Simulation summary

PBEsol predicts that KHO (Cmc21) has a calculated smallest direct gap of 3.912 eV. RS-DDH gives AlAs (-3% uniaxial strain along [110]) a calculated smallest direct gap of 2.692 eV. Experiment gives unstrained AlAs (zincblende, F-43m) a smallest direct gap of 3.03 eV (300 K, excitonic gap, high impurity content, photoluminescence). PBEsol+D3(BJ) gives AlLi2Se4Tl (I-4) (-3% biaxial strain in the (001) plane) a calculated smallest direct gap of 1.479 eV. HSE06 predicts that ordered AgBTe0.5SSe0.5 (C2) (+3.6% biaxial strain in the (001) plane) has a calculated smallest direct gap of 2.282 eV. DD-r2SCANH predicts that Cd2HgSe3 (Cmc21) has a calculated smallest direct gap of 1.182 eV. LDA predicts that AgAs2CdLa (P3m1) has a calculated smallest direct gap of 0.316 eV. r2SCANh predicts that NaBe4As3 (R-3m) has a calculated smallest direct gap of 2.534 eV. optPBE-vdW predicts that KO5SbZr (C2/c) (on the lattice of KZrPO5) has a calculated smallest direct gap of 1.895 eV. HSE12 gives AlCdGaSSe3 (P1) (+2% biaxial strain in the (001) plane) a calculated smallest direct gap of 3.165 eV, an energy relative to the unstrained cell of 2.723 meV/atom and a mean in-plane stress, positive in tension of 0.840 GPa. evGW0@r2SCAN predicts that ordered Mg0.25Zn0.75S0.5Se0.5 (R3m) (-1% uniaxial strain along [0001]) has a calculated smallest direct gap of 3.149 eV. HSE06 gives CuS4SbTl2 (I-42m) (remark: doubtful) a calculated smallest direct gap of 0.897 eV. DD-RSH-CAM gives 2H-AlCuO2 (-2% biaxial strain in the (11-20) plane) a calculated smallest direct gap of 5.007 eV. PBEsol predicts that Ba2In2O5 (I-42m) has a calculated smallest direct gap of 1.851 eV. Experiment gives Ba2In2O5 (Ima2) an optical gap of 2.94 eV (at an unstated temperature, by diffuse reflectance spectroscopy, on a polycrystal). LDA predicts that Br2Li4O (I4/mmm) (+0.75% uniaxial strain along [110]) has a calculated smallest direct gap of 4.559 eV. mBEEF gives Ba4SeTe3 (Cmmm) a calculated smallest direct gap of 2.356 eV. HSE06 predicts that ordered Si0.5Sn0.5 (Pmm2) has a calculated smallest direct gap of 0.959 eV. HSE06 gives MgHgZn2Se4 (P-4m2) a calculated smallest direct gap of 1.659 eV. HSE06 gives AsF6Tl (R-3) (+3% biaxial strain in the (11-20) plane, other dimensions held) a calculated smallest direct gap of 6.519 eV. PBEsol gives S2Se2Te3Zn7 (R3m) a calculated smallest direct gap of 0.309 eV. MS-B86bl predicts that tetragonal PbTiO3 (P4mm) (-1.2% uniaxial strain along [100]) has a calculated smallest direct gap of 2.941 eV. r2SCAN+rVV10+SOC predicts that Ge2P2Te5 (P-3m1) has a calculated smallest direct gap of 0.279 eV. TM predicts that Cd2GeS4 (I-42m) (on the lattice of Co2GeS4) has a calculated smallest direct gap of 1.969 eV. DD-r2SCANH+SOC predicts that Mg2O7SrTi2 (Imm2) (at 8 GPa) has a calculated smallest direct gap of 5.064 eV. r2SCANh predicts that Sc2S2Te (P-3m1) has a calculated smallest direct gap of 2.042 eV.